Computed values

Within DFT (PBEsol), As1 Na2 O8 P1 Sr2 [No. 38] is found to have a cell volume per atom of 15 Å3/atom. Within hybrid DFT (HSE06), Ga2Al2P3Bi [P3m1] is found to have a cell volume per atom of 23 Å3/atom. As measured, MoTe2 (P63/mmc) has a volume of 24.96 Å³/atom (diffraction). Within r2SCAN+rVV10+SOC, 2H-MoTe2 [No. 194] is found to have a cell volume per atom of 26 Å3/atom. Within CHGNet 0.3.0+D3(BJ) (machine-learned potential), Mg3 Mn3 Se4 Te2 [No. 156] (+1% biaxial strain in the (0001) plane) (remark: not the ground state) is found to have a cell volume per atom of 27 Å3/atom.